DFT results

crystal	space group	case	theory	remark	top zone-centre optical mode [cm-1]	experiment
Pb$_{2}$Mo$_{2}$NO$_{5}$	P4/mmm, no. 123	-	DFT (PBEsol)	without LO-TO splitting	680	-
Zn5In2Se8	I-4m2	-	SevenNet-0 (machine-learned potential)	without LO-TO splitting	205	-
MgZnSiAl$_{2}$	I4mm, no. 107	-	PET-OMAD-S (machine-learned potential)	without LO-TO splitting	388	-
Pd5Co2Sn	I4/mmm	-	MACE-MPA-0 (machine-learned potential)	without LO-TO splitting	214	-
Cr$_{2}$Te$_{3}$	R-3, no. 148	-	SevenNet-0 (machine-learned potential)	without LO-TO splitting	198	-
YScCO	P6$_{3}$mc, no. 186	-	DFT (PBEsol)	without LO-TO splitting	632	-
AgH	P6$_{3}$mc, no. 186	-	DFT (PBEsol)	without LO-TO splitting	1009	-
tetragonal CHN	I4mm, no. 107	at 1.5 GPa	rVV10	without LO-TO splitting	3131	-
Ca2Ir4InGe3	P-4m2	-	MACE-MPA-0 (machine-learned potential)	without LO-TO splitting	239	-
Cd$_{3}$SnSe$_{3}$Te	Amm2, no. 38	-	MACE-MPA-0 (machine-learned potential)	without LO-TO splitting	135	-
Zr$_{2}$N$_{2}$BrI	Pmm2, no. 25	-	PET-OMAD-S+D3(BJ) (machine-learned potential)	without LO-TO splitting	646	-
Ca$_{2}$Au$_{3}$Ga	R-3m, no. 166	-	DFT (PBEsol)	without LO-TO splitting	209	-
Ba4Mg3Zn	P4/mmm	-	PET-MAD-S 1.6 (machine-learned potential)	without LO-TO splitting	153	-
Ag$_{2}$HgSiO$_{4}$	I-4, no. 82	-	MACE-MPA-0 (machine-learned potential)	without LO-TO splitting	751	-
LiTaF$_{6}$	P4$_{2}$/mcm, no. 132	-	DFT (r2SCAN)	without LO-TO splitting	691	-
Pd2CuSn	P4/mmm	at 2 GPa	SevenNet-l3i5 (machine-learned potential)	without LO-TO splitting	186	-
PbZrN2	R-3m	-	DFT (r2SCAN)	without LO-TO splitting	557	-
Pb$_{4}$ZnS$_{4}$Te	I4/m, no. 87	-	MACE-MPA-0 (machine-learned potential)	without LO-TO splitting	226	-
RuFe$_{2}$Al$_{3}$	P4/mmm, no. 123	-	SevenNet-l3i5 (machine-learned potential)	without LO-TO splitting	349	-
PbCuPt2O6	Cmmm	-	MACE-MPA-0 (machine-learned potential)	without LO-TO splitting	540	-
AgScInAl	Pmmm	-	PET-OMAD-S (machine-learned potential)	without LO-TO splitting	270	-
RbIrS$_{2}$	P6$_{3}$/mmc, no. 194	-	DFT (PBEsol)	without LO-TO splitting	344	-
ZrAu$_{4}$	I4/m, no. 87	-	EAM (force field)	without LO-TO splitting	147	-
ZrPdPtTl	F-43m, no. 216	-	SevenNet-0 (machine-learned potential)	without LO-TO splitting	111	-
Cd6HgTe7	R3m	-	Stillinger-Weber (force field)	without LO-TO splitting	203	-
Ba2Zn2Sn	C2/c	-	SevenNet-0 (machine-learned potential)	without LO-TO splitting	102	-
La$_{4}$CoBi$_{2}$	P2$_{1}$/m, no. 11	-	DFT (PBEsol)	without LO-TO splitting	186	-
Ca2LuRuO6	P4/mmm	-	SevenNet-l3i5 (machine-learned potential)	without LO-TO splitting	757	-
YNi$_{3}$B$_{2}$	P6/mmm, no. 191	-	DFT (PBEsol)	without LO-TO splitting	558	-
CS$_{2}$	P4$_{2}$/mnm, no. 136	-	rVV10	without LO-TO splitting	1483	CS2 (Cmce): highest zone-centre phonon 1530 cm⁻¹ (ATR infrared)
La$_{3}$Al$_{15}$Ge$_{5}$O$_{37}$	Cc, no. 9	-	DFT (PBEsol)	doubtful: the cell isn't fully relaxed; without LO-TO splitting	915	-
Ti$_{3}$Co$_{3}$Ge$_{2}$Si	P-62m, no. 189	-	PET-OMat-S (machine-learned potential)	without LO-TO splitting	400	-